Calculated properties

- AgNb2O6 (#60): r2SCAN meta-GGA crystal density 5.81 g cm⁻³, energy relative to competing phases 29 meV/atom, E_coh 5.90 eV/atom
- Ba2Ir3O8 (#12): r2SCAN meta-GGA net magnetization 0.00 μB per atom
- CaFe2As2(103) (#139): r2SCAN meta-GGA E_vac − E_F 3.99 eV; vs expt.: CaFe2As2 (122-type iron arsenide, I4/mmm): work function = 2.7 eV ((001) face, photoemission spectroscopy)
- Zr2S (Pnma), (301) surface: r2SCAN+rVV10 surface energy γ 1.67 J m-2
- VO(AsO4) (#14): HSE06 hybrid DFT calculated bandgap energy 3.80 eV
- NaSrPdAlS4 (#82): HSE06 hybrid DFT calculated bandgap energy 1.93 eV
- La7BiO12 (#205): r2SCAN+rVV10 formation enthalpy -3.41 eV/atom
- Pr5InAs4(010) (#63): r2SCAN meta-GGA (remark: on the Pr side of (010), next to In and Pr) DFT-r2SCAN reaction barrier for H2 dissociation starting from the free molecule and clean surface 0.07 eV, r2SCAN activation energy for dissociation of adsorbed H2 0.17 eV, TS energy for H2 bond scission calculated with the r2SCAN meta-GGA 0.07 eV
- Pt2In3 (P-3m1), (01-13) surface: r2SCAN meta-GGA surface energy γ 0.88 J m-2
- Ba4O(O2)3 (#12): r2SCAN meta-GGA formation enthalpy -2.20 eV/atom
- alpha-NiMoO4: r2SCAN+U formation enthalpy -1.74 eV/atom; vs expt.: formation enthalpy = -251.3 kcal/mol, or -1.816 eV/atom (298 K)
- PdSbS(100) (#29): r2SCAN+rVV10 E_vac − E_F 4.96 eV